Crystal & Symmetry & Case & Method & Remark & Result & observed \\
\hline
Al$_{2}$Ru & I4/mmm & Rh$_{\mathrm{Al}}$, 1 of 18 replaced & r2SCAN meta-GGA & - & a 3.069 Å; unit-cell edge length c 8.798 Å; average distance from the dopant site to its 14 nearest neighbors 2.818 Å; volume change per atom 0.672 % & - \\
Fe5Co6Si & Immm & (001) surface, 11.8 Å film & DFT (PBEsol) & - & mean distance to the closest neighbouring atom 2.375 Å; extent of the slab's atomic coordinates along the surface normal 9.986 Å; separation of the closest pair of atoms 2.304 Å & - \\
NiMg$_{2}$Br$_{6}$ & C2/m & nanosheet, 2L & r2SCAN+D3(BJ) & - & effective mass of electrons 2.20 m0 & - \\
HfZr4In & P2/m & - & r2SCAN meta-GGA & - & bulk modulus B$_{0}$ 99 GPa & - \\
Hf$_{2}$Se$_{3}$ & P$\bar{3}$1c & - & vdW-DF-C09 & - & mean density of states in a window of roughly ±0.4 eV centred on E$_{F}$ 0.419 states/eV per atom & - \\
RhCr$_{8}$ & I4/mmm & (101) facet, t$_{film}$ = 10.8 Å & DFT (PBEsol) & - & mean density of states in a window of roughly ±0.2 eV centred on E$_{F}$ 1.129 states/eV per atom & - \\
AlGa$_{2}$P$_{2}$Sb & Cm & - & N12-SX & - & calculated minimum direct band gap 1.641 eV & - \\
Hf$_{2}$Se$_{3}$Te & P3m1 & neutral V$_{\mathrm{Hf}}$ (site 3 of 4), supercell of 36 atoms & HSE06+D3(BJ) & - & mean density of states in a window of roughly ±0.4 eV centred on E$_{F}$ 0.068 states/eV per atom & - \\
InPt$_{5}$ & Cmmm & - & optB88-vdW & doubtful: it includes the strain energy of another functional's geometry & formation energy from the elements -0.20 eV per atom & - \\
TiS$_{2}$I$_{2}$ & C2/m & nanosheet, 3L & rVV10 & - & cleavage energy 0.29 J m-2 & - \\
Al$_{5}$GaP$_{6}$ & P$\bar{4}$m2 & - & DD-r2SCANH & - & calculated maximum gap around the Fermi energy 2.526 eV; calculated E$_{LUMO}$ − E$_{HOMO}$ 2.526 eV & - \\
ZrO2 & C2/m & (010) surface, 16.3 Å film & r2SCAN+D3(BJ)-ATM & - & surface energy 1.58 J m-2 & ZrO2 (monoclinic, P21/c): mean surface energy 3.4 J/m² (surface enthalpy, anhydrous surface, averaged over facets, calorimetry on nanoparticles) \\
Al$_{3}$CuAg$_{2}$W$_{2}$ & P4mm & Ti$_{\mathrm{W}}$ (next to 4 Ag, 4 Al and 4 Cu), 1 of 8 replaced & DFT (PBEsol) & - & mean density of states in a window of roughly ±0.4 eV centred on E$_{F}$ 0.637 states/eV per atom & - \\
CuAuBa$_{2}$ & Amm2 & (010) facet, t$_{film}$ = 9.1 Å & HISS & - & work function 2.67 eV & - \\
PtTa & P4/nmm & Pd$_{\mathrm{Pt}}$, 1 of 16 replaced & DFT (PBEsol) & - & substitution energy 0.43 eV & - \\
Al$_{3}$Au$_{4}$ & I4/mmm & (110) facet, t$_{film}$ = 12.2 Å & DFT (PBEsol) & - & surface energy 0.81 J m-2 & - \\
PtIr$_{2}$Zr & P4/mmm & neutral V$_{\mathrm{Pt}}$, supercell of 32 atoms & r2SCAN+rVV10+SOC & - & mean density of states in a window of roughly ±0.4 eV centred on E$_{F}$ 0.580 states/eV per atom & - \\
SnY$_{3}$Te$_{2}$ & C2/m & - & DFT (PBEsol) & - & mean density of states in a window of roughly ±0.4 eV centred on E$_{F}$ 0.342 states/eV per atom & - \\
La2NiSn4 & Amm2 & (110) surface, 8.0 Å film & r2SCAN meta-GGA & - & mean density of states in a window of roughly ±0.2 eV centred on E$_{F}$ 0.629 states/eV per atom & - \\
ZrY$_{4}$N$_{5}$ & I4/m & neutral Zr$_{\mathrm{Y}}$, 30-site supercell, all Δμ = 0 relative to the elemental phases & r2SCAN meta-GGA & - & E$_{form}$ 0.24 eV & - \\
BaLiBO$_{3}$ & P2$_{1}$/c & - & HSE06 hybrid DFT & - & a 6.516 Å; b-axis length 7.104 Å; unit-cell edge length c 7.471 Å & a = 6.461, b = 7.107, c = 7.403 Å (single crystal, single-crystal X-ray diffraction, on the paper's own axes) \\
WMn4Al & F-43m & Fe substituting for Mn, 1 in 16 & DFT (PBEsol) & doubtful & M$_{tot}$ per cell 6.463 μB & - \\
SnCuPdSc & F$\bar{4}$3m & - & HSE06 hybrid DFT & - & calculated VBM–CBM gap 0.00 eV & - \\
MgHgS2 & - & (010) film, about 9 Å thick (on the ordered crystal's own axes), with Pb for the outermost Hg & vdW-DF3-opt1 & - & E$_{vac}$ − E$_{CBM}$ 5.02 eV & - \\